Calculated properties

corundum (aluminium oxide), -1.2% equibiaxial strain in (0001) by MACE-MPA-0 (machine-learned potential) => volume 8.6 Å³ per atom [measured: unstrained Al2O3 (R-3c): volume = 8.50 Å³/atom (diffraction)]
Mg₂ZnO₃ in P3̄m1, no. 164, +2% [0001] uniaxial strain by revPBE+D3(BJ) => volume 9.6 Å³ per atom
rock-salt indium(III) nitride in Fm3̄m, no. 225 by DFT-PBEsol => volume 12.6 Å³ per atom [measured: InN (P63mc): volume = 15.39 Å³/atom (diffraction)]
trimanganese carbide (Mn₃C) in Pnma, no. 62 by MACE-MPA-0 (machine-learned potential) => volume 9.2 Å³ per atom